Computed values

Compound & Symmetry & System & Functional & Remark & Result & measured \\
\hline
ZrTiO4 & C2 & +1.5% biaxial strain in the (001) plane & PBEsol & doubtful: two programs disagree under PBEsol & mean lattice thermal conductivity at 300 K 5.055 W/(m K); mean lattice thermal conductivity at 300 K with a single isotope of each element 5.074 W/(m K) & - \\
GaIn$_{2}$P$_{3}$ & No. 44 & - & PET-MAD-S 1.6 (machine-learned potential) & - & mean lattice thermal conductivity at 300 K 39.75 W/(m K); mean lattice thermal conductivity at 300 K with a single isotope of each element 40.50 W/(m K) & - \\
silver diphosphide & No. 14 & biaxial ε$_{∥}$ = +1%, (100) plane & PET-OMat-S (machine-learned potential) & - & mean lattice thermal conductivity at 300 K 0.889 W/(m K); mean lattice thermal conductivity at 300 K with a single isotope of each element 0.889 W/(m K) & unstrained AgP2 (P21/c): thermal conductivity 1.2 W/(m K) (polycrystal, 295 K, less the electrons' part, lattice part of the measured thermal conductivity) \\
magnesium telluride & No. 160 & - & PET-MAD-S 1.6+D3(BJ) (machine-learned potential) & - & mean lattice thermal conductivity at 300 K 10.68 W/(m K); lattice thermal conductivity across the c axis at 300 K 10.76 W/(m K); lattice thermal conductivity along the c axis at 300 K 10.52 W/(m K); mean lattice thermal conductivity at 300 K with a single isotope of each element 11.07 W/(m K) & - \\
fluorite calcium fluoride & - & +0.75% uniaxial strain parallel to [110] & PET-OMat-S (machine-learned potential) & - & mean lattice thermal conductivity at 300 K 6.892 W/(m K); mean lattice thermal conductivity at 300 K with a single isotope of each element 6.915 W/(m K) & unstrained CaF2 (Fm-3m): thermal conductivity 9.7 W/(m K) (Kodak Irtran 3) \\
zinc-blende ZnSe & - & biaxial ε$_{∥}$ = -1%, (110) plane & PET-MAD-S 1.6 (machine-learned potential) & - & mean lattice thermal conductivity at 300 K 23.26 W/(m K); mean lattice thermal conductivity at 300 K with a single isotope of each element 24.77 W/(m K) & unstrained ZnSe (F-43m): thermal conductivity 19 W/(m K) (300 K) \\
rock-salt aluminum nitride & - & - & PET-OMat-S+D3(BJ) (machine-learned potential) & - & mean lattice thermal conductivity at 300 K 71.33 W/(m K); mean lattice thermal conductivity at 300 K with a single isotope of each element 71.39 W/(m K) & AlN (wurtzite, P63mc): thermal conductivity 180 W/(m K) (ceramic) \\
8H-zinc sulfide & No. 186 & pressure: 3 GPa & PET-OMAD-S (machine-learned potential) & - & mean lattice thermal conductivity at 300 K 32.02 W/(m K); lattice thermal conductivity across the c axis at 300 K 33.60 W/(m K); lattice thermal conductivity along the c axis at 300 K 28.88 W/(m K); mean lattice thermal conductivity at 300 K with a single isotope of each element 36.69 W/(m K) & ZnS (cubic, F-43m) at ambient pressure: thermal conductivity 0.27 W/(cm K) (300 K); ZnS (phase not stated) at ambient pressure: thermal conductivity 0.26 W/(cm K) (300 K); ZnS (wurtzite, P63mc) at ambient pressure: thermal conductivity 27 W/(m K) (in the basal plane) \\
beta-gallium nitride & - & - & PET-OMat-S (machine-learned potential) & - & mean lattice thermal conductivity at 300 K 194.3 W/(m K); mean lattice thermal conductivity at 300 K with a single isotope of each element 277.6 W/(m K) & GaN (P63mc): thermal conductivity 2 W/(cm K), or 200 W/(m K) (300 K) \\
GaAl$_{2}$N$_{3}$ & No. 164 & - & PET-OMat-S (machine-learned potential) & - & mean lattice thermal conductivity at 300 K 14.54 W/(m K); lattice thermal conductivity across the c axis at 300 K 15.44 W/(m K); lattice thermal conductivity along the c axis at 300 K 12.74 W/(m K); mean lattice thermal conductivity at 300 K with a single isotope of each element 14.62 W/(m K) & - \\
strontium orthostannate & No. 55 & - & PET-OMat-S (machine-learned potential) & - & mean lattice thermal conductivity at 300 K 6.229 W/(m K); mean lattice thermal conductivity at 300 K with a single isotope of each element 6.262 W/(m K) & - \\
magnesium boron nitride & No. 123 & +1.2% uniaxial strain parallel to [001] & PET-OMat-S (machine-learned potential) & - & mean lattice thermal conductivity at 300 K 12.98 W/(m K); lattice thermal conductivity across the c axis at 300 K 15.18 W/(m K); lattice thermal conductivity along the c axis at 300 K 8.586 W/(m K); mean lattice thermal conductivity at 300 K with a single isotope of each element 13.34 W/(m K) & - \\
AlB$_{2}$As$_{3}$ & No. 119 & pressure: 10 GPa & r²SCAN & doubtful: two programs disagree under PBEsol & mean lattice thermal conductivity at 300 K 109.5 W/(m K); lattice thermal conductivity across the c axis at 300 K 129.0 W/(m K); lattice thermal conductivity along the c axis at 300 K 70.35 W/(m K); mean lattice thermal conductivity at 300 K with a single isotope of each element 111.2 W/(m K) & - \\
TiGeO$_{4}$ & No. 119 & - & PBEsol & doubtful: two programs disagree under PBEsol & mean lattice thermal conductivity at 300 K 19.86 W/(m K); lattice thermal conductivity across the c axis at 300 K 22.39 W/(m K); lattice thermal conductivity along the c axis at 300 K 14.81 W/(m K); mean lattice thermal conductivity at 300 K with a single isotope of each element 20.19 W/(m K) & - \\
zinc-blende germanium carbide & No. 216 & - & PBEsol & - & mean lattice thermal conductivity at 300 K 258.9 W/(m K); mean lattice thermal conductivity at 300 K with a single isotope of each element 975.2 W/(m K) & - \\
MgZnO2 & P-3m1 & +0.5% uniaxial strain along [0001] & r²SCAN & - & mean lattice thermal conductivity at 300 K 7.035 W/(m K); lattice thermal conductivity across the c axis at 300 K 8.427 W/(m K); lattice thermal conductivity along the c axis at 300 K 4.251 W/(m K); mean lattice thermal conductivity at 300 K with a single isotope of each element 7.194 W/(m K) & - \\